First-principles data

With G0W0@r2SCAN, plus r2SCAN's shift by spin-orbit coupling, we obtain for tetragonal Tl₆SeI₄ (thallium selenide iodide) (P4/mnc) (geometry: r2SCAN-rVV10) a calculated smallest valence-to-conduction band separation at the same k-point of 2.23 eV. When it is measured, the optical gap is 1.86 eV (at an unstated temperature).

Calculations on cubic Tl₃VS₄ (thallium vanadium sulfide) (I4̄3m) (geometry: r2SCAN-rVV10) with TASK yield a calculated smallest valence-to-conduction band separation at the same k-point of 2.41 eV. Experiment gives it a band gap of 1.76 eV (cubic, photoconductivity).

Calculations on tetragonal Sr₂ZnSn₂OS₆ (P4̄2₁m) (r2SCAN-optimized structure) with r2SCAN0 yield a calculated smallest valence-to-conduction band separation at the same k-point of 4.13 eV. In experiments on it, the band gap is 3.52 eV (tetragonal).

With G0W0@r2SCAN, plus r2SCAN's shift by spin-orbit coupling, we obtain for monoclinic Pb₅S₂I₆ (C2/m) (geometry: r2SCAN-rVV10) a calculated smallest valence-to-conduction band separation at the same k-point of 2.32 eV. Experiment gives it an optical gap of 2.0 eV (approximate value, reflection spectra).